At the HSE level, TaHfSi₂C₄ [P3m1] shows a density of states within about 0.2 eV of the Fermi level of 0.201 states/eV per atom.
According to r2SCAN+D3(BJ), epsilon-InSe (+1.6% uniaxial strain along [0001]) has a volume of 30 Å³/atom.
In experiments on VS (P63/mmc), the volume is 14.21 Å³/atom (diffraction). According to PET-OMAD-S (machine-learned potential), VS [P6̄m2] has a volume of 13 Å³/atom.
At the rVV10 level, FeSi-type RuSi [P2₁3] shows a lowest optical phonon at the zone centre (negative if imaginary) of 155.3 cm⁻¹.
Measurements on PtBr2 (phase not stated) find a formation enthalpy of -82 kJ/mol, or -0.283 eV/atom (298 K). According to WC, PtBr₂ [P2₁/c] (remark: doubtful: it includes the strain energy of another functional's geometry) has a formation energy of -0.3 eV/atom.
At the rigid-ion Morse (force field) level, ScZnAlO4 [R3m] (-2.4% uniaxial strain along [0001]) shows a volume of 11 Å³/atom.
According to GGA-PBEsol, AlCuF₆ [R3̄] has an elastic constant C44 of 75.19 GPa, a largest spin moment on one atom of 1.149 μB, a Poisson's ratio (Hill average) of 0.118, a longitudinal speed of sound in a polycrystal of 5.483 km/s, a transverse speed of sound in a polycrystal of 3.609 km/s and an elastic Debye temperature of 531.6 K.
At the LDA level, CaMgS₂ [R3̄m] shows a theoretical smallest direct gap of 3.357 eV.
According to LDA, CsRb3TlBr5 [P1] (remark: doubtful: it includes the strain energy of another functional's geometry) has an energy of mixing from Cs4TlBr5 and Rb4TlBr5 in the I4 structure of 4.345 meV/atom.
According to r²SCAN, Mg₂Pb₄S₃Se₃ [C2/m] has a lowest optical phonon at the zone centre (negative if imaginary) of -86.18 cm⁻¹.
According to TM, Be₄Te₃O [Amm2] has a volume of 18 Å³/atom.
At the r²SCAN level, Al₄CdRhY₂ [Amm2] shows a volume of 20 Å³/atom.